Computed values

Task: estimate the PBE+D3(BJ) result for a nanosheet of S₂W (space group P6₃/mmc) (2-layer slab).
Answer: calculated lowest direct bandgap 1.886 eV
In the lab, S2W (P63/mmc) shows a smallest direct gap of 1.97 eV (roughly, as the A exciton's energy, at an unstated temperature, by spectroscopic ellipsometry, on exfoliated multilayer flakes).

Task: estimate the HSE06@PBE result for a nanosheet of InTe (space group P-6m2) (2-layer slab).
Answer: calculated lowest direct bandgap 1.542 eV
In the lab, InTe (P63/mmc) shows a band gap of 2.1 eV (film, 1 layer, scanning tunnelling spectroscopy).

Q: What does LDA give for the (100) surface of InGaSTe (space group Pmn21) (6.1 Å film)?
A: The calculated lowest direct bandgap is 0.445 eV.

Task: estimate the HSE06@PBE result for Cl₃Ga₄N₃ (space group Cm).
Answer: calculated lowest direct bandgap 3.438 eV

Task: estimate the LAK result for the (100) surface of Li3Cl2I (space group I4/mmm) (9.7 Å film) (remark: doubtful: the cell's symmetry or starting geometry may have kept it from a lower structure).
Answer: calculated lowest direct bandgap 3.438 eV

Q: What does HSE give for a (100) slab of low cristobalite (O₂Si) (slab thickness = 10.2 Å)?
A: The calculated lowest direct bandgap is 3.793 eV.
Experiment gives bulk O2Si (P42/mnm) an optical gap of 8.75 eV (single crystal, 290 K, optical absorption threshold).

Q: What does PBE+D3(BJ) give for a nanosheet of AlGa₂In₃S₃Se₃ (space group Cm) (1L nanosheet)?
A: The calculated lowest direct bandgap is 1.334 eV.

Task: estimate the r²SCAN result for the (010) surface of Sr3As4 (space group Fdd2) (13.3 Å film).
Answer: calculated lowest direct bandgap 0.935 eV